Simulation summary

compound & symmetry & case & theory & cell volume per atom [Å³/atom] & experiment \\
\hline
ordered Hg$_{0.8}$Zn$_{0.2}$Se & R3m & uniaxially strained by -2% along [0001] & PBEsol & 27.5 & - \\
BiTlCs$_2$F$_6$ & Fm$\bar{3}$m & - & PBEsol & 23.7 & volume = 23.01 Å³/atom (diffraction) \\
ordered In$_{0.125}$Ga$_{0.875}$Se & P3m1 & - & PBE+D3(BJ) & 25.1 & - \\
SnCdO2 & P4mm & - & SevenNet-l3i5+D3(BJ) (machine-learned potential) & 16.0 & - \\